1. InGa3P3Sb (space group Pm): PBEsol+D3(BJ) (remark: doubtful: it includes the strain energy of another functional's geometry) heat of formation -0.16 eV/atom
2. MnGa2Al6 (space group P-62m): PET-OMat-S (machine-learned potential) B0 85 GPa
3. Hf2TaSn (space group Cmcm): hybrid DFT (HSE06) density of states within about 0.2 eV of the Fermi energy 0.620 states/eV per atom
4. Mg4TeSe3 (space group P63mc): PET-OMat-S (machine-learned potential) θD from the mean sound velocity 229.6 K
5. Ba4Hg2BiAsSb2 (space group Pm): DFT (r2SCAN) max. Γ phonon freq. (computed cell) 157.3 cm-1
6. CsSrBiBr6 (space group P312): CAM-B3LYP lowest optical phonon frequency at Γ (imaginary shown as negative) 21.86 cm-1
7. WSeCl4 (space group P-1), lattice fixed to that of WSCl4: HSE06+D3(BJ) (remark: without LO-TO splitting) highest Γ-point phonon frequency 397 cm-1
8. Mg2CdZnS4 (space group R3m): MGGAC reciprocal of the direction-averaged inverse hole effective mass 1.071 m_e
9. Ta4Pd5Pt (space group Cmmm): PET-OMat-S (machine-learned potential) lowest optical phonon frequency at Γ (imaginary shown as negative) 75.05 cm-1
10. GdCo2Ge2 (space group I4/mmm): DFT (PBEsol) (remark: not the ground state) mass density 9.052 g/cm3, mean nearest-neighbour (NN) spacing 2.458 Å, unit-cell edge length a 3.917 Å, c 10.05 Å, mean distance d_avg of the 16 nearest atoms from the Gd site 3.121 Å [measured: a = 3.99, c = 10.1 Å (ThCr2Si2-type tetragonal, 300 K, powder x-ray diffraction)]
11. chalcopyrite silver indium disulfide (space group I-42d), -1.5% (001) biaxial strain: GAM total energy per atom referenced to zero strain 1.758 meV atom⁻¹, average in-plane normal stress (+ tensile, − compressive) -0.659 GPa
12. K2LiGaF6 (space group Fm-3m): PET-MAD-S 1.6 (machine-learned potential) average κL at 300 K 2.340 W/m·K, κl,avg (300 K, no isotope scattering) 2.345 W/m·K
13. RbAuC2 (space group P4/mmm): DFT (LDA) heat of formation 0.38 eV/atom
14. ZrAuIn (space group F-43m), -2.25% (111) biaxial strain, out-of-plane dimension fixed: hybrid DFT (HSE06) calculated electronic band gap 0.67 eV
15. ZrIr2Zn (space group Fm-3m): DFT (r2SCAN) density of states within about 0.2 eV of the Fermi energy 0.103 states/eV per atom, ħω_p (directional average) 2.089 eV, bulk resistivity × MFP, directional mean 74.91 10⁻¹⁶ Ω m²
16. CaSrSeTe (space group R3m): DFT (PBEsol) V/N 30.5 A^3/atom
17. Ba2AgP (space group R-3m): DFT (PBEsol) C13 17.89 GPa, C33 31.03 GPa, C44 16.32 GPa, polycrystalline Poisson's ratio ν (Hill average) 0.280, longitudinal sound velocity vl (polycrystalline) 2.960 km/s, polycrystalline shear wave velocity 1.636 km/s
18. gamma-TiCu (space group P4/nmm): TM density of states within about 0.2 eV of the Fermi energy 0.617 states/eV per atom, average Fermi velocity 3.799 10⁵ m/s
19. MgZnSnO4 (space group Imma): DFT (r2SCAN) mean electronic dielectric constant ε∞ 3.659, directionally averaged long-wavelength refractive index 1.913
20. LuMoN3 (space group Cmcm): DFT (r2SCAN) reciprocal of the direction-averaged inverse hole effective mass 0.719 m_e
21. Fr2BaSrF6 (space group Fm-3m): DFT (r2SCAN) (remark: doubtful: the cell and its end members may not have kept one structure) mixing energy relative to FrSrF3 and FrBaF3 in the Pm-3m structure -1.827 meV atom⁻¹
22. Ag2SnSeTe2 (space group Cmc21): DFT (PBEsol) lowest optical phonon frequency at Γ (imaginary shown as negative) 20.96 cm-1, average κL at 300 K 0.897 W/m·K, κl,avg (300 K, no isotope scattering) 0.900 W/m·K
23. La3SnP4 (space group Pm-3m): SCAN V/N 26.9 A^3/atom
24. CdCN2 (cadmium carbodiimide) (space group I-4m2): HISS V/N 16.6 A^3/atom [measured: CdCN2 (R-3m): volume = 13.10 Å³/atom (diffraction)]